r²SCAN gives Nb3W [#123] a length of lattice vector a of 4.617 Å, a lattice constant c of 3.253 Å, a ρ_calc of 11.08 g/cm^3, an average nearest-neighbor distance of 2.824 Å and a mean interatomic distance between tungsten and its 8 nearest neighbouring atoms of 2.824 Å.
GGA-PBEsol gives a (101) film of Sr2Sb2Te (about 12 Å thick (on the ordered crystal's own axes)) a length of lattice vector a of 4.282 Å, a b of 18.19 Å, an average nearest-neighbor distance of 3.130 Å and a vertical distance between the top and bottom atoms of 10.90 Å.
r²SCAN gives Hg3S2Se [#8] a length of lattice vector a of 7.355 Å, a b of 12.76 Å and a lattice constant c of 6.954 Å.
r²SCAN gives the As_{P} defect in LaPt2SnP [#67] (1 in 6) a length of lattice vector a of 6.408 Å, a b of 6.404 Å, a lattice constant c of 10.05 Å, an average nearest-neighbor distance at the 4-coordinate dopant site of 2.548 Å and a relative change in volume per atom of 0.760 %.
When DyAl2Si2 (P-3m1) is measured, a = 4.185, c = 6.569 Å (powder, X-ray diffraction). GGA-PBEsol gives DyAl2Si2 [#164] (remark: not the ground state) a length of lattice vector a of 4.143 Å, a lattice constant c of 6.603 Å, a ρ_calc of 4.613 g/cm^3, an average nearest-neighbor distance of 2.577 Å and a smallest interatomic separation of 2.490 Å.
r²SCAN gives the Rh_{Co} defect in Zr4CoP [#124] (1 in 4) a length of lattice vector a of 6.408 Å, a lattice constant c of 5.471 Å, an average nearest-neighbor distance at the 10-coordinate dopant site of 2.763 Å and a relative change in volume per atom of 0.988 %.
r²SCAN gives Zr6RhBi2 [#189] a length of lattice vector a of 7.980 Å and a lattice constant c of 3.682 Å.
Measurements on TiCu2Al (Fm-3m) find a = 6.024 Å (diffraction). r²SCAN predicts that L21 TiCu2Al has a length of lattice vector a of 5.984 Å.
r²SCAN gives YbGa2Al2 [I4/mmm] a length of lattice vector a of 4.165 Å and a lattice constant c of 10.96 Å.
r²SCAN predicts that Sc2Te [#139] has a length of lattice vector a of 4.109 Å and a lattice constant c of 16.09 Å.
r²SCAN predicts that MoSi2-type Au2Al has a length of lattice vector a of 3.333 Å and a lattice constant c of 8.844 Å.
r²SCAN predicts that Ga7P4AsSb2 [#8] has a length of lattice vector a of 17.43 Å, a b of 4.013 Å and a lattice constant c of 9.839 Å.
r²SCAN gives the Ga_{Zn} defect (site 1 of 2) in Ti12AgZn3 [#123] (1 in 6) a length of lattice vector a of 4.015 Å, a lattice constant c of 16.14 Å, an average nearest-neighbor distance at the 12-coordinate dopant site of 2.829 Å and a relative change in volume per atom of 0.011 %.
GGA-PBEsol gives a (110) film of YAuAgIn (about 10 Å thick) a length of lattice vector a of 4.862 Å, a b of 6.876 Å, an average nearest-neighbor distance of 2.879 Å and a vertical distance between the top and bottom atoms of 8.318 Å.
r²SCAN gives Mn substituting for Si in NiSi [Pmmn] (1 in 16) a length of lattice vector a of 2.916 Å, a b of 3.310 Å, a lattice constant c of 4.708 Å, an average nearest-neighbor distance at the 6-coordinate dopant site of 2.468 Å and a relative change in volume per atom of 0.448 %.
r²SCAN predicts that the Cd_{Ga} defect (site 2 of 2) in monoclinic Ga2S3 [#9] (1 in 12) has a length of lattice vector a of 11.34 Å, a b of 6.510 Å, a lattice constant c of 7.013 Å, an average nearest-neighbor distance at the 4-coordinate dopant site of 2.509 Å and a relative change in volume per atom of 1.541 %.
r²SCAN predicts that the Lu_{Sr} defect in SrWO4 [#15] (1 in 4) has a length of lattice vector a of 7.520 Å, a b of 11.58 Å, a lattice constant c of 5.318 Å, an average nearest-neighbor distance at the 8-coordinate dopant site of 2.371 Å and a relative change in volume per atom of -6.196 %.
r²SCAN gives MnPdNi4 [#99] a length of lattice vector a of 2.655 Å, a lattice constant c of 10.16 Å, a ρ_calc of 9.186 g/cm^3, an average nearest-neighbor distance of 2.481 Å and a mean interatomic distance between manganese and its 12 nearest neighbouring atoms of 2.634 Å.
r²SCAN+D3(BJ) gives the As_{Te} defect in MgTe [#166] (1 in 14) a length of lattice vector a of 4.613 Å, a lattice constant c of 21.07 Å, an average nearest-neighbor distance at the 4-coordinate dopant site of 2.628 Å and a relative change in volume per atom of -1.540 %.
r²SCAN gives the C_{Sn} defect (site 4 of 6) in ordered Si0.5Sn0.5 [#25] (8.33% C) a length of lattice vector a of 4.130 Å, a b of 4.167 Å, a lattice constant c of 17.65 Å, an average nearest-neighbor distance at the 4-coordinate dopant site of 2.244 Å and a relative change in volume per atom of -6.287 %.
r²SCAN gives LaPd4P2 [P42/mnm] a length of lattice vector a of 7.863 Å and a lattice constant c of 3.790 Å.
r²SCAN predicts that Nb substituting for Sn in MgCu2SnTe4 [I-42m] (1 in 4) has a length of lattice vector a of 6.229 Å, a lattice constant c of 12.30 Å, an average nearest-neighbor distance at the 4-coordinate dopant site of 2.694 Å and a relative change in volume per atom of -0.531 %.
r²SCAN predicts that the C_{O} defect (5-fold site) in Ti4O5 [#87] (1 in 20) has a length of lattice vector a of 6.609 Å, a lattice constant c of 4.142 Å, an average nearest-neighbor distance at the 5-coordinate dopant site of 2.035 Å and a relative change in volume per atom of 0.369 %.
r²SCAN gives Cl substituting for Se (site 2 of 2) in Y5SbSe4 [C2/m] (1 in 20) a length of lattice vector a of 7.187 Å, a b of 20.61 Å, a lattice constant c of 4.149 Å, an average nearest-neighbor distance at the 6-coordinate dopant site of 3.083 Å and a relative change in volume per atom of 0.060 %.
r²SCAN predicts that the Hf_{Ti} defect in Ti6Rh7Al16 [#225] (1 in 6) has a length of lattice vector a of 12.07 Å, an average nearest-neighbor distance at the 16-coordinate dopant site of 3.058 Å and a relative change in volume per atom of 0.695 %.
r²SCAN gives the Pb_{In} defect in InO [#139] (5.56% Pb) a length of lattice vector a of 3.934 Å, a lattice constant c of 9.614 Å, an average nearest-neighbor distance at the 4-coordinate dopant site of 2.285 Å and a relative change in volume per atom of 2.137 %.
GGA-PBEsol predicts that Sr substituting for Ti in anatase TiO2 [I41/amd] (1 in 10) (remark: doubtful: the cell's symmetry or starting geometry may have kept it from a lower structure) has a length of lattice vector a of 3.671 Å, a lattice constant c of 10.90 Å, an average nearest-neighbor distance at the 6-coordinate dopant site of 2.451 Å and a relative change in volume per atom of 7.915 %.
r²SCAN predicts that the F_{O} defect (next to 2 W) in WTiO4 [#26] (1 in 16) has a length of lattice vector a of 3.848 Å, a b of 9.317 Å, a lattice constant c of 5.146 Å, an average nearest-neighbor distance at the 2-coordinate dopant site of 2.065 Å and a relative change in volume per atom of -4.987 %.
r²SCAN gives In substituting for Ge in Hf2TiGeO8 [Cmmm] (1 in 4) a length of lattice vector a of 6.596 Å, a b of 6.673 Å, a lattice constant c of 6.221 Å, an average nearest-neighbor distance at the 6-coordinate dopant site of 2.151 Å and a relative change in volume per atom of 2.281 %.
HSE predicts that cubic double perovskite Sr2GaTaO6 has a length of lattice vector a of 7.888 Å.
r²SCAN predicts that Pd2AgZn [P4/mmm] has a length of lattice vector a of 2.949 Å and a lattice constant c of 6.891 Å.
r²SCAN predicts that Au2CuSn4 [C2/m] (remark: doubtful: the k-mesh, or the interpolation on it, may be too coarse) has a length of lattice vector a of 7.713 Å and a b of 4.479 Å.